Computed values

| Formula | Space group | System | measured | Functional | Theoretical band-gap energy [eV] |
|---|---|---|---|---|---|
| KNaTe | Pnma | (0 0 1) slab, thickness t = 4.7 Å | - | HSE06@PBE | 2.50 |
| LiNbO3-type LiTaO3 | - | - | band gap = 4.5 eV (UV absorption edge) | HSE06@PBE | 5.58 |
| Sn3PbSe4 | - | isolated sheet | - | PBEsol | 0.82 |
| Ca | - | (110) thin film, thickness ~14 Å, Mg replacing the outermost Ca atoms | - | PBEsol | 0.00 |
| AuCuSn8 | C222 | (1 0 0) slab, thickness t = 12.9 Å | - | WC | 0.00 |
| rock-salt HfC | Fm-3m | (0 0 1) slab, thickness t = 4.6 Å | - | LDA | 0.00 |
| Ga3Al2P2As3 | Imm2 | (100) surface, 6.0 Å film | - | HSE06@PBE | 1.01 |
| MgO | Fm-3m | (110) surface, 16.5 Å film | bulk MgO (magnesia, Fm-3m): band gap = 7.8 eV | PBE+D3(BJ) | 2.10 |
| CuPt-type In0.5Ga0.5P | - | (11-20) slab, thickness t = 4.0 Å | bulk In0.5Ga0.5P (CuPt-ordered, R3m): band gap = 1.85 eV (298 K, ordered alloy, smallest gap observed) | HSE06@PBE | 2.53 |
| GaAlAs2 | R3m | (11-20) surface, 10.0 Å film | - | HSE06 | 1.41 |
| GeSiN2O | P21 | - | - | HSE03 | 5.02 |
| ordered Hf0.25Ti0.25Zr0.5O2 | P-42m | - | - | PBEsol | 3.47 |